First-principles data

As measured, CSi (R3m) has a volume of 10.36 Å³/atom (diffraction). With GGA-PBE, we obtain for CSi in P3m1, trigonal a volume of 10.5 Å³/atom.
Experiment gives PtSi (Pnma) a volume of 14.95 Å³/atom (diffraction). Calculations on PtSi in Fm-3m, cubic with LDA yield a volume of 15.4 Å³/atom.
Experiment gives PdTe2 (P-3m1) a volume of 23.90 Å³/atom (113 K, diffraction). Calculations on PdTe2 in Pa-3, cubic with r2SCAN+SOC yield a volume of 24.7 Å³/atom.
With GGA-PBEsol, we obtain for AlGaMg14 in Amm2, orthorhombic a volume of 21.5 Å³/atom.
In experiments on H2Sr (Pnma), the volume is 14.93 Å³/atom (293 K, diffraction). With GGA-PBEsol, we obtain for cotunnite-type H2Sr a volume of 14.3 Å³/atom.
Measurements on Nb (Im-3m) find a volume of 17.98 Å³/atom (diffraction). With r²SCAN, we obtain for Nb in Im-3m a volume of 18.0 Å³/atom.
With rev-vdW-DF2, we obtain for Ge2SbScTe5 in P3m1 a volume of 29.1 Å³/atom.
Calculations on O5SnW in Pmn2_1, orthorhombic with PET-OMAD-S (machine-learned potential) yield a volume of 14.0 Å³/atom.
In experiments on SiTh (Pnma), the volume is 24.08 Å³/atom (diffraction). With MACE-MPA-0 (machine-learned potential), we obtain for SiTh in Pnma, orthorhombic a volume of 23.9 Å³/atom.
Calculations on Mg2S6TiZr in R3, rhombohedral (-2% uniaxial strain parallel to [11-20]) with PET-OMAD-S (machine-learned potential) yield a volume of 19.5 Å³/atom.
With r²SCAN, we obtain for Ge2O8SiZr in Cmm2, orthorhombic a volume of 9.8 Å³/atom.
Calculations on SnC in P63mc with GGA-PBEsol yield a volume of 15.9 Å³/atom.
Measurements on AlN (P63mc) find a volume of 10.43 Å³/atom (diffraction). With GGA-PBE, we obtain for AlN in Fm-3m a volume of 8.4 Å³/atom.
Experiment gives AgGaS2 (I-42d) a volume of 21.15 Å³/atom (diffraction). Calculations on AgGaS2 in Amm2, orthorhombic with LDA yield a volume of 20.9 Å³/atom.
With GGA-PBEsol, we obtain for BiGe2Sb3Te8 in Cm, monoclinic (-1.6% uniaxial strain parallel to [100]) a volume of 31.6 Å³/atom.
With GFN1-xTB (tight binding), we obtain for Al2GaP4Sc in P4/mmm, tetragonal (biaxially strained by +3% in the (001) plane) a volume of 17.9 Å³/atom.
Calculations on CaF4Sr in R-3m, rhombohedral with GGA-PBEsol yield a volume of 14.6 Å³/atom.
In the lab, Pt (Fm-3m) shows a volume of 15.08 Å³/atom (diffraction). Calculations on hcp Pt in P63/mmc with PET-MAD-S 1.6 (machine-learned potential) yield a volume of 15.5 Å³/atom.
With LDA, we obtain for CsI6RbTe in F-43m, cubic (+1.5% uniaxial strain parallel to [001]) a volume of 41.3 Å³/atom.
As measured, unstrained AlCs3F6 (Fm-3m) has a volume of 20.26 Å³/atom (diffraction). Calculations on cubic AlCs3F6 in Fm-3m, cubic (-0.5% uniaxial strain parallel to [110]) with PET-MAD-S 1.6 (machine-learned potential) yield a volume of 19.8 Å³/atom.
Calculations on GeO8SiSn2 in C2, monoclinic (+3% uniaxial strain parallel to [100]) with GGA-PBEsol yield a volume of 16.2 Å³/atom.
With GGA-PBEsol, we obtain for FeNiB2 in Imma (+3% biaxial strain in the (001) plane) a volume of 8.1 Å³/atom.
In the lab, unstrained AlNi (Pm-3m) shows a volume of 11.96 Å³/atom (diffraction). Calculations on B2 AlNi in Pm-3m, cubic (+1% uniaxial strain parallel to [111]) with PW91 yield a volume of 12.2 Å³/atom.
With GGA-PBE, we obtain for Si2TaZr in Pmm2, orthorhombic a volume of 17.0 Å³/atom.